Calculated properties

Formula & Space group & System & Method & Remark & Result & measured \\
\hline
NbHg6 & Fm-3m & - & PET-OMat-S (machine-learned potential) & - & ΔE_f 0.16 eV atom⁻¹ & - \\
monoclinic ordered Ga0.2Al0.8Sb & Cm & - & PET-OMat-S (machine-learned potential) & - & V/N 30.2 Å3/atom & - \\
cubic Ni8Co8V6Ge7 & Fm-3m & - & PBE & - & ΔE_f -0.18 eV atom⁻¹ & - \\
orthorhombic NbTaO5 & Pmn21 & (010) in-plane biaxial strain of +1.5% & PBEsol & - & largest Nb–ligand distance in the first coordination shell 2.268 Å; strain perpendicular to the (010) plane -0.721 % & - \\
tetragonal Pt3Co3Fe2 & P4mm & - & EAM (force field) & - & V/N 12.4 Å3/atom & - \\
rhombohedral SrZrO3 (SZO) & R3m & - & rigid-ion Morse (force field) & - & ΔE relative to Pm-3m 0.00 meV/atom & - \\
orthorhombic FePt2Co & Pmmm & - & PBE & doubtful: the average over energy may be far from the value at the Fermi level itself, and can even change the other way & DOS near E_F (about ±0.2 eV) 0.998 states/eV per atom & - \\
CuAu-ordered GaP0.5As0.5 & - & (001) in-plane biaxial strain of -1% & PBEsol & - & lattice constant a 3.883 Å; unit cell dimension c 5.595 Å; ρ_calc 4.829 g/cm^3; ⟨d_NN⟩ 2.378 Å; shortest As nearest-neighbour distance 2.423 Å; largest As–ligand distance in the first coordination shell 2.423 Å & - \\
GeSb2Se2Te2 & - & sheet, -1% uniaxial strain in its plane, at right angles to a shortest lattice vector & rVV10 & doubtful & ionization energy 4.53 eV & - \\
rhombohedral Zn3GeO4 & R3m & (0001) in-plane biaxial strain of +1.5% & r2SCAN+rVV10 & - & total energy per atom referenced to zero strain 4.030 meV/atom; average in-plane stress (σ_xx + σ_yy)/2 (tensile > 0) 3.667 GPa & - \\
cubic ordered Hf0.5Zr0.5Mo2 & F-43m & under 10 GPa pressure & PBEsol & - & lattice constant a 7.403 Å; ρ_calc 10.70 g/cm^3; ⟨d_NN⟩ 2.768 Å & - \\
2H-tungsten diselenide & - & - & rev-vdW-DF2 & without LO-TO splitting & maximum zone-center phonon frequency (no LO-TO splitting) 300 cm⁻¹ & highest zone-centre phonon = 310 cm⁻¹ (resonant Raman scattering) \\
rock-salt mercuric telluride & - & - & r2SCAN & - & bulk modulus 54 GPa & HgTe (zincblende, F-43m): bulk modulus = 47.5 GPa (low-temperature limit) \\
monoclinic CSi9 & Cm & [001] axis strained uniaxially by -2.4% & r2SCAN & - & largest Si–ligand distance in the first coordination shell 2.369 Å; average transverse strain 0.450 % & - \\
hexagonal SiO2 (silicon dioxide) & P6322 & (10-10) in-plane biaxial strain of +1.2% & HSE06@PBE & - & calculated smallest direct gap 7.239 eV & unstrained SiO2 (P42/mnm): optical gap = 8.75 eV (single crystal, 290 K, optical absorption threshold) \\
orthorhombic Sn2NiCu5 & Amm2 & (010) in-plane biaxial strain of -2% & r2SCAN & - & lattice constant a 4.191 Å; b-axis lattice constant 5.549 Å; unit cell dimension c 9.380 Å; ρ_calc 9.346 g/cm^3; ⟨d_NN⟩ 2.573 Å; shortest Cu nearest-neighbour distance 2.535 Å & - \\